DFT results

compound	space group	system	method	remark	result	measured
zirconium mononitride (ZrN)	#194	-	PET-OMAD-S (machine-learned potential)	-	softest optical mode frequency at q = 0 (negative if unstable) 174.4 cm-1	-
Na$_4$TeO$_5$	#2	at 16 GPa	DFT-PBE	doubtful	hole effective mass m$_h$* harmonically averaged over directions 5.438 mₑ	-
In$_2$Cd$_3$GeO$_8$	#8	-1.5% biaxial strain in the (001) plane, other dimensions held	DFT-PBEsol	-	mean NN distance 2.020 Å; shortest bond length from O to its first coordination sphere 1.779 Å; longest center-to-vertex distance in the O coordination polyhedron 2.230 Å	-
NbTaK$_2$O$_6$	#6	-	DFT-PBEsol	-	m$_e$* 0.45 mₑ	-
SnS2	-	sheet, +1.5% biaxial strain in its plane	DFT-PBE	-	softest optical mode frequency at q = 0 (negative if unstable) 185.2 cm-1	-
Sn$_6$Mn$_6$Lu	#191	on the lattice of LuRe6Sn6	DFT-PBE	-	mean density of states in a window of roughly ±0.4 eV centred on E$_F$ 0.611 states/eV per atom; near-E$_F$ spin polarization -19.44 %; highest spin magnetic moment among all atomic sites 2.473 μB	unstrained Sn6Mn6Lu (P6/mmm): ordered moment 2.15 μB (for Mn, 2 K, neutron diffraction)
NbSnS4	P-6m2	-	optB88-vdW	-	volume per atom 21.3 Å³/atom	-
Cr$_4$CN$_3$	#221	-	DFT-PBE	not the ground state	total magnetic moment per atom 1.00 Bohr magnetons per atom	-